DFT results

Calculations on GaAlNAs (space group Cc) with DFT-r2SCAN yield an energy of formation of -0.6 eV/atom. With PET-OMat-S (machine-learned potential), we obtain for ZnGeN2 (space group R-3m) an elastic constant C44 of 24.65 GPa, a Poisson's ratio (Hill average) of 0.339, a longitudinal speed of sound in a polycrystal of 6.396 km/s, a transverse speed of sound in a polycrystal of 3.161 km/s and an elastic Debye temperature of 492.8 K. Calculations on TlKRb2I4 (space group P2/m) with DFT-HSE06 yield a computed band gap of 4.3 eV. With HSE06+D3(BJ), we obtain for SnPt2S2Te2Se2 (space group Cm) (remark: doubtful: it relaxed to a cell whose proportions differ from the given one's by over 8%) a computed band gap of 0.0 eV. With RS-DDH+SOC, we obtain for RbZnSb (space group P63/mmc) a computed smallest direct gap of 0.906 eV. With DFT-r2SCAN, we obtain for ordered LaTa0.5Nb0.5Se4 (space group C2) an energy of formation of -1.4 eV/atom. Calculations on WZnBa2S6 (space group Fm-3m) with PET-MAD-S 1.6 (machine-learned potential) yield a volume of 23 Å³/atom. With DFT-PBEsol, we obtain for InCsS2 (space group I-4m2) (remark: doubtful) a hole mass (harmonic mean over directions) of 1.234 m_e. With MS2, we obtain for Ga3P2As (space group P3m1) a volume of 21 Å³/atom. With HSE12s, we obtain for AlInMn (space group P4_2/mmc) (remark: not the ground state; doubtful) a volume of 22 Å³/atom. With PET-OMat-S+D3(BJ) (machine-learned potential), we obtain for Mg2SrH6 (space group P-31m) a volume of 13 Å³/atom. With DFT-PBEsol, we obtain for Hf2NbAl (space group P4/mmm) a resistivity times mean free path, ρλ (mean over directions) of 9.560 10⁻¹⁶ Ω m², a resistivity times mean free path, ρλ (in the basal plane) of 11.37 10⁻¹⁶ Ω m², a resistivity times mean free path, ρλ (along c) of 7.252 10⁻¹⁶ Ω m², a Poisson's ratio (Hill average) of 0.332, a longitudinal speed of sound in a polycrystal of 4.306 km/s and a transverse speed of sound in a polycrystal of 2.162 km/s. Calculations on AgNiTi2 (space group Fm-3m) (using the Sc2NiAg cell parameters) with PBEsol+SOC yield a density of states within about 0.2 eV of the Fermi level of 1.551 states/eV per atom, a largest spin moment on one atom of 0.595 μB and a largest orbital moment on one atom, in size of 0.017 μB. With PET-OMat-S (machine-learned potential), we obtain for SnPt2Rh (space group P4/mmm) (ε_[110] = +2.4%, uniaxial) a volume of 16 Å³/atom. Calculations on Pt2HfB2 (space group I4/mmm) with DFT (LDA) yield a volume of 12 Å³/atom. With DFT-PBEsol, we obtain for Rh2SrAs2 (space group P3_221) (using the SrRh2P2 cell parameters) (remark: without LO-TO splitting) a top optical phonon of 397 cm-1. Calculations on Li2InBr3 (space group P-4m2) (at 4 GPa) with DFT-HSE06 yield a computed smallest direct gap of 3.835 eV. Calculations on Ba2PdCuP2 (space group Amm2) with PBEsol+DMFT yield a largest lasting moment of a d shell in the paramagnet of 0.025 μB, a largest instantaneous moment of a d shell of 0.650 μB and a mass enhancement of the quasiparticles of 1.010. With DFT-r2SCAN, we obtain for ordered Mg0.25Zn0.75Se0.5Te0.5 (space group Pm) (remark: without LO-TO splitting) a top optical phonon of 281 cm-1. With PET-OMat-S (machine-learned potential), we obtain for MgO2 (space group Pa-3) a volume of 10 Å³/atom. With GW (G0W0 from HSE06), we obtain for Al2Ga2B2Sb5P (space group C2) a computed band gap of 0.6 eV. Calculations on Ga3Ge (space group Fm-3m) with r²SCAN+rVV10 (remark: doubtful: the k-mesh, or the interpolation on it, may be too coarse) yield a density of states within about 0.2 eV of the Fermi level of 0.343 states/eV per atom and a mean Fermi velocity of 13.78 10⁵ m/s. With GFN1-xTB (tight binding), we obtain for ZB GaAs a volume of 24 Å³/atom. Experiment gives it a volume of 22.59 Å³/atom (diffraction). Calculations on ZnH4O2Br2 (space group C2/m) with SevenNet-0 (machine-learned potential) (remark: doubtful: it relaxed to a cell whose proportions differ from the given one's by over 8%) yield a volume of 15 Å³/atom. Experimentally, ZnH4O2Br2 (Immm) has a volume of 15.95 Å³/atom (diffraction). Calculations on Cu3Ni (space group Pmmm) with DFT-HSE06 yield a density of states within about 0.2 eV of the Fermi level of 0.294 states/eV per atom and a mean Fermi velocity of 7.589 10⁵ m/s. With DFT-PBEsol, we obtain for LiTiPtAl (space group F-43m) a mean electron mass of 0.71 m_e. With DFT-PBEsol, we obtain for BiGaO3 (space group R3c) an elastic constant C33 of 177.8 GPa, an elastic constant C44 of 44.69 GPa, a Poisson's ratio (Hill average) of 0.325, a longitudinal speed of sound in a polycrystal of 4.577 km/s, a transverse speed of sound in a polycrystal of 2.330 km/s and an elastic Debye temperature of 339.1 K. With r²SCAN50, we obtain for Sr4SbTe2Cl (space group I4/mmm) (+1.2% biaxial strain in the (100) plane) a computed band gap of 3.9 eV. With PET-OMat-S (machine-learned potential), we obtain for BiYK2SeS3 (space group Pm) a shear modulus (Hill average) of 24.02 GPa, a Young's modulus (Hill average) of 59.56 GPa, a highest zone-centre vibration of the computed cell of 242.7 cm⁻¹, an energy of mixing from K2YBiS4 and K2YBiSe4 in the P2/m structure of 7.27 meV/atom, a Poisson's ratio (Hill average) of 0.240 and a longitudinal speed of sound in a polycrystal of 4.136 km/s. Calculations on 3R-AlCuO2 (uniaxial ε_[11-20] = +1.6%, ε_⊥ = 0) with HSE06+BSE (remark: doubtful: the reference from which the result counts may be unsound) yield a binding energy of the lowest direct exciton of 0.627 eV. Calculations on wurtzite BeO (uniaxial ε_[1-100] = +2%, ε_⊥ = 0) with DFT-r2SCAN yield an energy relative to the unstrained cell of 3.837 meV/atom and a uniaxial stress, positive in tension of 8.842 GPa. Calculations on AuIrFe2 (space group C2/m) with DFT-r2SCAN yield a lattice constant a of 5.521 Å, a lattice constant b of 5.524 Å, a lattice constant c of 3.710 Å, a density of 14.70 g/cm³, a mean distance to the nearest neighbour of 2.693 Å and a mean distance from Ir to its 12 nearest neighbours of 2.716 Å.